Computed values

Li2CN2 (I4/mmm) by r2SCAN+D4 => lowest zone-centre optical mode frequency 292 cm^-1, wavenumber of the highest vibrational mode at the Brillouin zone center with TO–LO splitting 2221 cm^-1
monoclinic disodium peroxide (Na2O2) (#12) by r2SCAN => cell volume per atom 13.5 Å³ per atom [lab value: Na2O2 (P-62m): volume 12.48 Å³/atom (diffraction)]
rhombohedral Ge7Sb2Se10 (#166) by rev-vdW-DF2 => crystallographic density Dx 5.35 g/cm³, N(EF) 0.01 per eV per atom
cubic VBeNa2F6 (#225) by r2SCAN+U (remark: the magnetic order is undecided) => maximum magnetic moment on an individual atom 2.23 μ_B, magnetization 0.32 T, min(E_non-FM) − EFM 0.0 meV per magnetic atom
Pb3MgNb2O9 (Cmmm), gap: HSE06, wavelength: 589, thickness: 500 by PBE with spin-orbit coupling, by independent particles and with the shift to HSE06's gap, where absorption reaches 1 per μm (remark: by direct transitions alone, 0.21 eV above the indirect gap) => absorption onset (α = 1 μm⁻¹) with SOC 3.21 eV
monoclinic LaOHSe (#11) by HSE06 => theoretical bandgap 3.29 eV
Sm3GaN (Pm-3m) by PBEsol, harmonic => PBEsol frequency of the lowest zone-center optical mode (imaginary given as negative) 91 cm^-1, GGA-PBEsol frequency of the top Gamma-point phonon excluding the LO shift 417 cm^-1, PBEsol-calculated frequency of the lowest-lying cell-doubling phonon (negative for an unstable mode) -16 cm^-1, largest imaginary phonon frequency from PBEsol (shown as negative, 0 if none) -16 cm^-1, maximum phonon frequency (PBEsol) 466 cm^-1
cubic perovskite NbBaO3 (#221) by r2SCAN, from the optical spectrum => free-carrier plasma energy 4.67 eV